Simulation summary

Sc₃SnO₂ [P6₃/mmc]; GGA-PBEsol; lowest optical-branch frequency at the BZ center (negative for an imaginary mode): 56.13 cm⁻¹
C7H7BrN2S [P-1], at 2 GPa; HSE06+D3; unit-cell edge length a: 5.083 angstrom; b-axis length: 8.371 angstrom; length of lattice vector c: 9.154 angstrom; ρ: 2.020 g/cm3; mean nearest-neighbor separation: 1.188 angstrom; shortest Br nearest-neighbour distance: 1.881 angstrom; vs experiment: C7H7BrN2S (P-1): a = 5.531, b = 8.532, c = 9.425 Å (single crystal, 100 K, single-crystal X-ray diffraction, on the paper's own axes)